Calculated properties

## Ni3Cu5 in P2/m, +1.5% biaxial strain in the (010) plane
DFT (PBEsol) results
remark: doubtful
density of states within about 0.2 eV of the Fermi level: 0.879 states/eV per atom

## Al in Fm-3m
r2SCAN meta-GGA results
density of states within about 0.2 eV of the Fermi level: 0.348 states/eV per atom
mean Fermi velocity: 15.40 10⁵ m/s
melting point: 1087 K
experiment: melting point 933 K (CRC Handbook value)

## Pd2SeTe in P-6m2, #187, -2% biaxial strain in the (0001) plane
DFT (PBE) results
density of states within about 0.2 eV of the Fermi level: 0.539 states/eV per atom
energy relative to the unstrained cell: 6.955 meV/atom
mean in-plane stress, positive in tension: -2.694 GPa

## NbTaP2 in Pmm2, #25, +3.6% shear strain between [001] and [010]
DFT (PBEsol) results
density of states within about 0.2 eV of the Fermi level: 0.185 states/eV per atom
energy relative to the unstrained cell: 13.07 meV/atom
shear stress: 7.454 GPa

## Bi in Im-3m
DFT (PBEsol) results
density of states within about 0.2 eV of the Fermi level: 0.644 states/eV per atom
mean Fermi velocity: 13.72 10⁵ m/s
energy relative to the C2/m structure: 59.21 meV/atom

## CoNiO2 in R-3m, -2.4% biaxial strain in the (11-20) plane
DFT (PBEsol) results
density of states within about 0.2 eV of the Fermi level: 0.741 states/eV per atom
mean Fermi velocity: 1.136 10⁵ m/s
spin polarisation near the Fermi level: -98.77 %
largest spin moment on one atom: 2.354 μB

## MoSnSe4 in P-6m2, #187
rev-vdW-DF2 results
density of states within about 0.2 eV of the Fermi level: 0.329 states/eV per atom

## ScFeO3 in R32, #155, on the lattice of FeAlO3
DFT (PBEsol) results
density of states within about 0.2 eV of the Fermi level: 0.522 states/eV per atom
spin polarisation near the Fermi level: -100 %
largest spin moment on one atom: 0.822 μB
experiment: unstrained ScFeO3 (R3c): ordered moment 3.71 μB (for Fe, roughly, at 5 K)